Simulation summary

| Crystal | Space group | Case | lab value | Method | Remark | Result |
|---|---|---|---|---|---|---|
| NiSi2 | Fm-3m | +0.75% biaxial strain in the (001) plane | unstrained NiSi2 (Fm-3m): density 4.828 g/cm³ (X-ray) | r2SCAN | - | density 4.874 g/cm³; mean distance to the nearest neighbour 2.334 Å; shortest distance from Ni to its first shell of neighbours 2.334 Å; longest distance from Ni to its first shell of neighbours 2.334 Å; strain normal to the (001) plane -1.152 % |
| HgInPSe | R3m | - | - | PET-OMat-S (machine-learned potential) | - | volume 28.4 Å³/atom |
| C6H14Cl4CoP2 | P21/c | - | - | r²SCAN+D3(BJ) | - | formation energy -0.38 eV/atom |
| FePt3 | R-3m | on the lattice of MoPt3 | - | r2SCAN | - | longitudinal speed of sound in a polycrystal 3.960 km/s; transverse speed of sound in a polycrystal 1.876 km/s; elastic Debye temperature 253.2 K |
| Mg2HfGeO6 | R3 | +3.6% uniaxial deformation along [0001], cell otherwise fixed | - | WC | - | electron effective mass 0.42 m_e |
| layered LiCrO2 | R-3m | under uniaxial strain of -1.6% in the [0001] direction | unstrained LiCrO2 (R-3m): volume 8.76 Å³/atom (diffraction) | MACE-MPA-0 (machine-learned potential) | not the ground state | volume 9.2 Å³/atom |
| Sc2S2Te | P-3m1 | - | - | HSE06 | - | theoretical smallest direct gap 2.061 eV |
| C4H6O2S2 | P-1 | - | - | LDA | doubtful: it includes the strain energy of another functional's geometry | formation energy -0.46 eV/atom |
| RbNaCu4Cl4I2 | Pm | - | - | SG4 | - | electron effective mass 0.36 m_e |
| Sc2TaMn | Imm2 | - | - | PBEsol | - | formation energy 0.03 eV/atom |
| EuSrTi2O6 | I-42m | +0.75% biaxial strain parallel to (001) | - | PBEsol | - | theoretical band gap 0.00 eV |
| NiWSb2 | P63/mmc | - | - | LDA | - | formation energy 0.15 eV/atom |
| VMo2 | P21/m | - | - | SCAN | - | density of states within about 0.2 eV of the Fermi level 0.606 states/eV per atom |
| LaInS2 | R-3m | pressure: 1.5 GPa | - | r2SCAN | - | volume 28.1 Å³/atom |
| PrGaO3 | Pm-3m | - | - | PBEsol | - | density of states within about 0.2 eV of the Fermi level 1.800 states/eV per atom; spin polarisation near the Fermi level 100 %; largest spin moment on one atom 1.911 μB |
| Eu | P63/mmc | - | Eu (Im-3m): volume 48.86 Å³/atom (diffraction) | r2SCAN | - | volume 42.0 Å³/atom |
| La3Ru2Al3 | C2/m | - | - | PBEsol | - | density of states within about 0.2 eV of the Fermi level 0.598 states/eV per atom; shear modulus (Hill average) 31.98 GPa; Young's modulus (Hill average) 83.57 GPa; Poisson's ratio (Hill average) 0.306; longitudinal speed of sound in a polycrystal 4.255 km/s; transverse speed of sound in a polycrystal 2.248 km/s |
| KGaPbS4 | I-4 | - | - | SevenNet-l3i5 (machine-learned potential) | - | lowest optical phonon at the zone centre (negative if imaginary) 66.16 cm⁻¹ |
| Ag3RhCo6 | P3m1 | - | - | MACE-MPA-0 (machine-learned potential) | - | bulk modulus 152 GPa |
| Pt4AuNi5 | P4/mmm | - | - | r2SCAN | doubtful | orbital moment of the most magnetic element 0.046 μB |
| Nb2SnSSe5 | P3m1 | - | - | r2SCAN | - | density of states within about 0.2 eV of the Fermi level 0.509 states/eV per atom |
| ScPd5As | P4/mmm | - | - | PBEsol | - | formation energy -0.73 eV/atom |
| CsScS2 | P63/mmc | - | - | HSE06 | - | lowest optical phonon at the zone centre (negative if imaginary) 47.78 cm⁻¹ |
| TaFeNi2 | P4/mmm | - | - | r²SCAN+rVV10 | - | density of states within about 0.2 eV of the Fermi level 0.428 states/eV per atom; mean Fermi velocity 2.567 10⁵ m/s; spin polarisation near the Fermi level -88.93 %; largest spin moment on one atom 1.467 μB |
| AuNCO | R-3 | using the AgNCO cell parameters | - | r²SCAN+D3(BJ) | - | electron effective mass 1.17 m_e |
| CaNiSi2 | P63/mmc | +2% uniaxial deformation along [0001], cell otherwise fixed | - | LDA | - | density of states within about 0.2 eV of the Fermi level 0.316 states/eV per atom |
| Pb2Si2CGe3 | Cmm2 | - | - | HSE12s | - | density of states within about 0.2 eV of the Fermi level 0.291 states/eV per atom |
| Co3SiTe4 | I-42m | - | - | PET-OMat-S (machine-learned potential) | - | volume 25.1 Å³/atom |
| MoCoPt2 | P4/mmm | - | - | v2-sregTM | - | magnetic moment 0.55 μB/atom |
| CrRePt6 | P4/mmm | - | - | LDA (VWN) | - | density of states within about 0.2 eV of the Fermi level 0.994 states/eV per atom; spin polarisation near the Fermi level 26.83 %; largest spin moment on one atom 3.028 μB |
| Ag2TiS3 | Cc | - | - | PBEsol | - | hole mass (harmonic mean over directions) 0.896 m_e |
| Sn2Ge5Se7 | R-3m | +3% biaxial strain parallel to (0001) | - | MACE-MPA-0 (machine-learned potential) | - | energy relative to the unstrained cell 8.828 meV/atom; mean in-plane stress, positive in tension 1.946 GPa |